PET-OMat-S (machine-learned potential) gives Ga4LaPt4Y (P4mm) (at 16 GPa) a volume per atom of 17 Å^3/atom. GGA-PBE predicts that Ga2MoSc (Pmm2) has a volume per atom of 17 Å^3/atom. GGA-PBE predicts that zinc-blende HgSe ((001) in-plane biaxial strain of +3%) has a volume per atom of 31 Å^3/atom. Experiment gives unstrained HgSe (F-43m) a volume of 28.07 Å³/atom (diffraction). PET-MAD-S 1.6+D3(BJ) (machine-learned potential) gives BiTaF8 (Cmmm) a volume per atom of 13 Å^3/atom. PET-OMAD-S (machine-learned potential) predicts that TaC (P63mc) (started as P63mc (form 2)) has a volume per atom of 14 Å^3/atom. In the lab, TaC (Fm-3m) shows a volume of 11.04 Å³/atom (diffraction). GGA-PBEsol gives AsGa6N3P2 (P3m1) ((0001) in-plane biaxial strain of -1.2%) a volume per atom of 16 Å^3/atom. MEAM (force field) gives Co5Pd3 (Pm) ((100) in-plane biaxial strain of -0.5%) a volume per atom of 13 Å^3/atom. GGA-PBEsol predicts that ordered PbHf0.5Ti0.5O3 (P4mm) (under uniaxial strain of +0.5% in the [001] direction) has a volume per atom of 13 Å^3/atom. r²SCAN gives rock-salt HfN (Fm-3m) a volume per atom of 11 Å^3/atom. As measured, it has a volume of 11.53 Å³/atom (diffraction). MEAM (force field) gives Mn2Fe2CoNi3 (P4mm) (-1.5% biaxial strain in the (001) plane) a volume per atom of 11 Å^3/atom. GGA-PBEsol predicts that CuFe (P-6m2) ((10-10) in-plane biaxial strain of -3%) has a volume per atom of 11 Å^3/atom. RPBE gives LaNbO4 (P-4m2) a volume per atom of 13 Å^3/atom. When LaNbO4 (C2/c) is measured, the volume is 13.85 Å³/atom (diffraction). GGA-PBE gives cubic SrSnO3 (Pm-3m) (+2% uniaxial strain along [111]) a volume per atom of 14 Å^3/atom. When unstrained SrSnO3 (Pnma) is measured, the volume is 13.07 Å³/atom (diffraction). SevenNet-l3i5 (machine-learned potential) predicts that ordered Ge0.25Si0.75O2 (P2/m) ((001) in-plane biaxial strain of +2%) has a volume per atom of 9 Å^3/atom. revTPSS predicts that ordered Zr0.5Ti0.5O2 (P-4m2) (at 2 GPa) has a volume per atom of 10 Å^3/atom. GGA-PBEsol predicts that pyrite O2Ti (at 3 GPa) has a volume per atom of 9 Å^3/atom. Measurements on O2Ti (P42/mnm) at ambient pressure find a volume of 10.39 Å³/atom (diffraction). GGA-PBE predicts that Ga3Al2Sb5 (R3m) (at 1.5 GPa) has a volume per atom of 29 Å^3/atom. MACE-MPA-0 (machine-learned potential) gives ordered MnNi2In0.5Ga0.5 (R-3m) a volume per atom of 13 Å^3/atom. RPBE gives InAlN2 (P3m1) a volume per atom of 13 Å^3/atom. MACE-MPA-0 (machine-learned potential) gives FeSn2 (Fmmm) a volume per atom of 19 Å^3/atom. Experiment gives FeSn2 (I4/mcm) a volume of 18.97 Å³/atom (diffraction). PET-MAD-S 1.6 (machine-learned potential) gives AlIn5P6 (P-4m2) (at 6 GPa) a volume per atom of 23 Å^3/atom. PET-OMat-S (machine-learned potential) predicts that Hf2Sb (P4/nmm) has a volume per atom of 22 Å^3/atom. PET-OMat-S (machine-learned potential) predicts that zinc-blende Si0.5Sn0.5 has a volume per atom of 28 Å^3/atom. Stillinger-Weber (force field) gives ordered Zn0.75Hg0.25S0.5Se0.5 (Pmm2) a volume per atom of 23 Å^3/atom. Stillinger-Weber (force field) predicts that CdS4Se2Zn5 (P3m1) has a volume per atom of 22 Å^3/atom. r²SCAN predicts that AlCdClS2 (P2/m) (at 1.5 GPa) has a volume per atom of 22 Å^3/atom. GGA-PBEsol gives ordered Ba1.5Sr0.5TiO4 (Amm2) a volume per atom of 15 Å^3/atom. GFN1-xTB (tight binding) gives ordered PtS0.5Se1.5 (P21/m) (under uniaxial strain of -1.5% in the [001] direction) (remark: doubtful: it relaxed to a cell whose proportions differ from the given one's by over 8%) a volume per atom of 19 Å^3/atom. GGA-PBE predicts that ordered Hf0.5Zr0.5Si (P21/m) ((001) in-plane biaxial strain of -0.5%) has a volume per atom of 17 Å^3/atom. Stillinger-Weber (force field) predicts that ordered CdS0.4Se0.4Te0.2 (I-4m2) (at 1 GPa) has a volume per atom of 27 Å^3/atom. PET-OMAD-S (machine-learned potential) predicts that AgCr2InO8 (I-4) ((001) in-plane biaxial strain of +1.6%) has a volume per atom of 11 Å^3/atom. r2SCAN+D3(BJ) predicts that CdSe (P-6m2) has a volume per atom of 23 Å^3/atom. Experimentally, CdSe (P63mc) has a volume of 28.05 Å³/atom (diffraction).